Computed values

At the HSE06 hybrid DFT level, HfMnO4 (hafnium manganese oxide) (space group P2/c) (remark: not the ground state) shows a calculated band-gap energy of 2.65 eV. At the BEEF-vdW level, the (110) surface of Ti2Mo2Rh (space group I4/mmm) (6.6 Å film) shows a vacuum work function of 4.57 eV. According to r2SCAN meta-GGA, Sc2Mn2CSi2(100) (space group I4/mmm) (5.7 Å thick film) has a net magnetic moment μ of 0.65 μB/atom. At the r2SCAN meta-GGA level, germanium on the silicon site (Ge_Si) (site 3 of 4) in Ir3RhSi4 (iridium rhodium silicide) (space group Pm) (1 of 16 replaced) shows a D(E) averaged from about 0.4 eV below to about 0.4 eV above EF of 0.349 states/eV per atom. At the HSE06 hybrid DFT level, MnCoPt4Ni8 (space group P-1) (remark: doubtful: the run may have ended in a false, metastable or unconverged electronic or spin state) shows a net magnetic moment μ of 1.01 μB/atom. At the AM05 level, As substituting for Bi in InBi (space group P4/nmm) (1 in 16) shows a D(E) averaged from about 0.4 eV below to about 0.4 eV above EF of 0.353 states/eV per atom. At the HSE12s level, Ni substituting for Cu in LaScCu4 (space group Cmmm) (1 in 16) shows a D(E) averaged from about 0.4 eV below to about 0.4 eV above EF of 0.551 states/eV per atom. According to r2SCAN meta-GGA, tin on the lead site (Sn_Pb) in Sr-Y-Pb compound SrYPb6 (space group Fm-3m) (1 of 24 replaced) has a length of lattice vector a of 9.843 Å, a mean dopant–neighbour distance over the 12 closest atoms of 3.455 Å and a relative variation of the volume per atom of -0.315 %. At the r²SCAN+rVV10 level, a freestanding sheet of Pb2GeBr6 (space group P-31m) (1-layer slab) shows a calculated band-gap energy of 2.87 eV. At the HSE06 hybrid DFT level, Pt5Ag6 (space group C2/m) shows a D(E) averaged from about 0.4 eV below to about 0.4 eV above EF of 0.364 states/eV per atom. According to PBEsol+DMFT, the (101) surface plane of Nb5Te4 (niobium telluride) (space group I4/m) (3.4 Å thick film) has a largest persistent d-electron local moment in the paramagnet of 0.139 μ_B, a maximum equal-time d-shell moment of 1.745 μ_B and a quasi-particle mass in units of the bare band mass of 1.128. According to r2SCAN meta-GGA, Ca3Hf2ZrAs6 (calcium hafnium zirconium arsenide) (space group C2/m) has a D(E) averaged from about 0.4 eV below to about 0.4 eV above EF of 0.124 states/eV per atom. At the LDA (VWN) level, a neutral sodium vacancy (V_Na) in NaCaCoH6 (sodium calcium cobalt hydride) (space group F-43m) (36-site supercell) shows a calculated largest gap near EF of 1.817 eV and a calculated HOMO-LUMO energy gap ΔEHL of 0.000 eV. According to DFT-LDA, a neutral Mg vacancy (4-fold site) in Mg3CdSn2O8 (space group C2/m) (28-atom cell, from the pure elements) (remark: doubtful: it includes the strain energy of another functional's geometry) has an energy of formation of 8.67 eV. According to r²SCAN+SOC, the Hf-Pd-Al compound Hf3Pd2Al3 (space group P-62m) has a D(E) averaged from about 0.4 eV below to about 0.4 eV above EF of 0.516 states/eV per atom. According to r2SCAN meta-GGA, the (010) surface of Sc2VC2 (space group C2/c) (14.5 Å film) has a vacuum work function of 2.97 eV. According to mBEEF, the (100) surface plane of Ba-Ag-Al compound BaAg2Al2 (space group I4/mmm) (4.4 Å thick film) has a D(E) averaged from about 0.2 eV below to about 0.2 eV above EF of 0.607 states/eV per atom. At the HSE06+D3(BJ) level, chlorine on the tellurium site (Cl_Te) (site 3 of 3) in monoclinic gallium telluride (1 of 18 replaced) shows a calculated largest gap near EF of 1.417 eV and a calculated HOMO-LUMO energy gap ΔEHL of 0.000 eV. In experiments on undoped GaTe (layered, C2/m), the band gap is 1.8 eV (0 K). According to DFT (PBEsol), copper on the zinc site (Cu_Zn) (site 2 of 2) in BeZn4S5 (beryllium zinc sulfide) (space group I-4m2) (1 of 20 replaced) has a substitutional energy of 1.78 eV. At the r2SCAN meta-GGA level, the Yb-Au-Pb compound Yb2Au2Pb (space group P4/mbm) shows a length of lattice vector a of 8.009 Å and a c of 3.763 Å. At the revTPSS level, niobium on the zirconium site (Nb_Zr) in ZrWO4 (zirconium tungsten oxide) (space group I41/amd) (1 of 4 replaced) shows a D(E) averaged from about 0.4 eV below to about 0.4 eV above EF of 0.803 states/eV per atom. At the M05 level, neutral antisite palladium on the selenium sublattice (Pd_Se) in Ba2PdSe (barium palladium selenide) (space group R-3m) (28-site supercell) shows a calculated largest gap near EF of 1.679 eV and a calculated HOMO-LUMO energy gap ΔEHL of 1.679 eV. According to r2SCAN meta-GGA, lead on the aluminum site (Pb_Al) (site 2 of 6) in Ag-Cu-Al compound AgCu3Al6 (space group P3m1) (1 of 18 replaced) has a D(E) averaged from about 0.4 eV below to about 0.4 eV above EF of 0.276 states/eV per atom. According to BLYP, the (100) surface of LaRuGe3 (space group I4mm) (4.4 Å film) has a vacuum work function of 3.81 eV. According to HSE06 hybrid DFT, a (100) film of Zr3Ta2C5 (about 14 Å thick ({211} on the underlying cubic axes), with Cr for the outermost Ta) has a vacuum work function of 5.16 eV. According to BEEF-vdW, molybdenum borocarbide (space group Cmcm) (remark: doubtful: it includes the strain energy of another functional's geometry) has a heat of formation of -0.29 eV per atom. At the HSE06 hybrid DFT level, Ba2CuP2O8(001) (space group C2/m) (6.6 Å thick film) (remark: not the ground state) shows a surface formation energy of 0.32 J/m2. At the HSE06 hybrid DFT level, the (110) surface of VWGeSi3 (space group P4mm) (4.5 Å film) shows a vacuum work function of 4.41 eV. According to HSE06 hybrid DFT, Cd substituting for Nb in fergusonite YNbO4 (space group C2/c) (1 in 4) has a calculated largest gap near EF of 2.516 eV, a calculated HOMO-LUMO energy gap ΔEHL of 1.109 eV, a net spin magnetic moment per cell of 3 μ_B and a maximum spin magnetic moment on a single atom of 0.540 μ_B. In the lab, undoped YNbO4 (monoclinic fergusonite, C2/c) shows a band gap of 4.55 eV (powder, UV-vis diffuse reflectance). According to rVV10, a freestanding sheet of In2HfSe3 (indium hafnium selenide) (space group P21/m) (1-layer slab) has a cleaving energy of 0.52 J/m2. At the DFT (PBEsol) level, BaAuO2 (barium gold oxide) (space group P63/mmc) (remark: without LO-TO splitting) shows a highest phonon wavenumber at q = 0 (without LO–TO splitting) of 692 cm^-1. At the HSEsol level, antimony on the selenium site (Sb_Se) (5-fold site) in La4MnOSe6 (space group P63mc) (1 of 12 replaced) shows a calculated largest gap near EF of 1.075 eV, a calculated HOMO-LUMO energy gap ΔEHL of 0.530 eV, a net spin magnetic moment per cell of 9 μ_B and a maximum spin magnetic moment on a single atom of 4.409 μ_B.